OsSb2 in Pnnm (+1% uniaxial strain along [100]) was studied in DFT (r2SCAN), where its theoretical bandgap equals 0.5 eV. Experiment gives unstrained OsSb2 (Pnnm) a band gap of 0.2 eV. Within rSCAN, Cu3PS4 in Pm (remark: doubtful: it includes the strain energy of another functional's geometry) is found to have an energy per atom referenced to the Pmn21 atomic arrangement of 129.4 meV atom⁻¹. Within DFT-LDA, rhombohedral ordered Sc0.8In0.2N in R-3m, no. 166 is found to have an electron effective mass of 0.35 m0. Within DFT (PBEsol), RbAg3O2 in P-3m1 (remark: doubtful: it includes the strain energy of another functional's geometry) is found to have an E_form of -0.4 eV per atom. monoclinic Sc4InB2N7 in Cm, no. 8 was studied in DFT (PBE), where its directionally averaged hole effective mass (harmonic mean) equals 0.615 m0. Within DFT (PBE), monoclinic RuCo3 in C2/m, no. 12 is found to have a D_calc of 9.939 g/cm^3, a nearest-neighbor distance averaged over all atoms of 2.505 Å, an a of 8.399 Å, a b-axis lattice constant of 2.550 Å, a unit cell dimension c of 4.405 Å and an interaxial angle β in the conventional cell of 100.2 deg. monoclinic Na2H3CO4F in P21/m, no. 11 was studied in PBE+D3(BJ), where its electron effective mass equals 0.59 m0. Within DFT (r2SCAN), SrH2 in Fm-3m is found to have an atomic volume of 17 Å^3/atom. In the lab, SrH2 (Pnma) shows a volume of 14.93 Å³/atom (293 K, diffraction). Within DFT (PBEsol), trigonal ordered GaAs0.5Sb0.5 in P3m1, no. 156 (remark: doubtful) is found to have an atomic volume of 26 Å^3/atom. rhombohedral Bi2Te3 in R-3m, no. 166 (-2.25% (0001) biaxial strain) was studied in r2SCAN+rVV10, where its theoretical bandgap equals 0.5 eV. As measured, unstrained Bi2Te3 (rhombohedral tetradymite, R-3m) has a band gap of 0.15 eV (spectroscopy). Within PBE+D3(BJ), trigonal ordered MoS1.5Se0.5 in P3m1, no. 156 (+2.4% uniaxial strain parallel to [1-100]) (remark: doubtful) is found to have an electron effective mass of 0.65 m0. Within optB88-vdW, rhombohedral ordered In0.6Al0.4As in R3m, no. 160 is found to have a theoretical direct band gap of 0.181 eV. Within DFT (PBEsol), hexagonal VAl in P-6m2, no. 187 is found to have a lowest q = 0 optical phonon frequency ν_opt (minus sign if imaginary) of 202.4 cm-1. Within DFT-LDA, tetragonal ordered Ge2.5Si0.5N4 in I-4, no. 82 (+1% (001) biaxial strain) (remark: doubtful) is found to have a directionally averaged hole effective mass (harmonic mean) of 1.433 m0. Within DFT (r2SCAN), monoclinic LaLuSe3 in P21/m, no. 11 is found to have an electron effective mass of 0.57 m0. A nanosheet of WSeTe was studied in DFT (PBEsol) (remark: doubtful), where its conduction band minimum below the vacuum level equals 3.9 eV. Within CHGNet 0.3.0 (machine-learned potential), tetragonal Pb2ZrTiO6 in P4mm, no. 99 (+0.5% uniaxial strain parallel to [110]) is found to have an atomic volume of 14 Å^3/atom. Within PBE+D3(BJ), trigonal HfSnS2Te2 in P3m1, no. 156 (+0.5% (0001) biaxial strain) is found to have a strain component in the direction normal to (0001) of -0.355 %. K2NiF4-type Ca2GeO4 in I4/mmm was studied in HSE03, where its theoretical direct band gap equals 5.299 eV. monoclinic Na2LaLuS4 in C2/m, no. 12 was studied in MACE-MPA-0 (machine-learned potential), where its E_form equals -1.8 eV per atom. Within DFT (PBEsol), tetragonal CaSn3Se2S2 in P4/mmm, no. 123 (+2% (001) biaxial strain) is found to have an E(ε) − E(0) of 8.792 meV atom⁻¹ and a mean biaxial stress (tension positive) of 2.689 GPa. Within DFT (r2SCAN), a nanosheet of MgBi2Se4 is found to have a conduction band minimum below the vacuum level of 4.2 eV. orthorhombic RuCo6 in Cmcm, no. 63 was studied in DFT (r2SCAN), where its theoretical bandgap equals 0.0 eV. trigonal In3GaSe2S2 in P3m1, no. 156 was studied in r2SCAN+rVV10, where its atomic volume equals 27 Å^3/atom. orthorhombic Au3Pd in Pmmn, no. 59 was studied in DFT (PBE), where its atomic volume equals 17 Å^3/atom. orthorhombic RuCoIrPtSi8 in Pmm2, no. 25 (-1.2% (001) biaxial strain) was studied in DFT (r2SCAN), where its atomic volume equals 14 Å^3/atom. Within CHGNet 0.3.0 (machine-learned potential), hcp Cd is found to have an atomic volume of 23 Å^3/atom. Experimentally, it has a volume of 21.59 Å³/atom (diffraction). RuCoNiSi6 in P3m1 was studied in DFT-LDA, where its atomic volume equals 13 Å^3/atom. M′-type NdTaO4 (biaxially strained by +2% in the (010) plane, cell otherwise fixed) was studied in DFT (PBEsol) (remark: doubtful), where its theoretical bandgap equals 0.4 eV. ScRuNi2O6 in R3 was studied in DFT (PBE) (remark: not the ground state; doubtful), where its nearest-neighbor distance averaged over all atoms equals 1.989 Å and its unit cell dimension c equals 14.06 Å. Within SevenNet-l3i5 (machine-learned potential), orthorhombic Mn2MgB2 in Cmmm, no. 65 is found to have a lowest q = 0 optical phonon frequency ν_opt (minus sign if imaginary) of 194.3 cm-1. rhombohedral InAlO3 in R-3c, no. 167 (in the unit cell of YAlO3) was studied in DFT (PBEsol) (remark: without LO-TO splitting), where its top zone-centre optical mode equals 690 cm-1.